Computed values

Task: estimate the DFT-r2SCAN result for weberite-type calcium pyroantimonate.
Answer: V/N 12.7 Å³/atom
Measurements on Ca2Sb2O7 (Fd-3m) find a volume of 12.27 Å³/atom (diffraction).

Q: What does r2SCAN+rVV10 give for Y₂SeS₂ in Pnma?
A: The ΔHf is -2.34 eV per atom.

Q: What does DFT-r2SCAN give for the (30-1) surface of Mn3Pd7 in C2/m?
A: The surface formation energy is 1.71 J m-2.

Task: estimate the r2SCAN+rVV10 result for Sn₃SbTe₂ in Pnma.
Answer: bulk modulus B 49 GPa

Task: estimate the DFT-r2SCAN result for the (2 2 1) surface of Li-W-Ru compound LiWRu₂ in Fm3̄m.
Answer: WF 3.93 eV

Task: estimate the DFT-r2SCAN result for the Ca-Al compound Ca₅Al₉ in R3̄m.
Answer: G-modulus 37 GPa and elastic modulus 90 GPa

Q: What does AFQMC on cohesion (against r2SCAN+rVV10) give for BeSiAsP in Cc?
A: The change in cohesive energy on going from DFT to auxiliary-field QMC is -0.13 eV per atom.

Q: What does r2SCAN+U give for the nickel vanadium oxide NiVO₄ in C2/c?
A: The G-modulus is 54 GPa and the elastic modulus is 136 GPa.

Task: estimate the DFT-r2SCAN result for the yttrium iron germanide YFe₄Ge₂ in Pnnm (spin-unpolarized).
Answer: ΔHf 0.08 eV per atom

Task: estimate the r2SCAN+DMFT at 600 K with a fixed double counting, paramagnetic result for MnPd6Bi in P4/mmm.
Answer: band gap of the paramagnetic state from DMFT 0.0 eV, largest equal-time local moment along one axis in DMFT 4.28 μ_B and largest long-time local moment (z component, paramagnetic DMFT) 4.21 μ_B

Task: estimate the DFT-r2SCAN result for Mg₅Li₃GeSb₃ in R3m.
Answer: calculated minimum direct band gap 1.58 eV

Q: What does G₀W₀@r2SCAN give for LiBaP₃O₉·3H₂O in P1̄ (start: r²SCAN)?
A: The smallest direct energy gap from single-shot GW with r²SCAN orbitals and eigenvalues is 9.27 eV and the minimum direct gap minus fundamental gap from G0W0 on top of r2SCAN is 0.02 eV.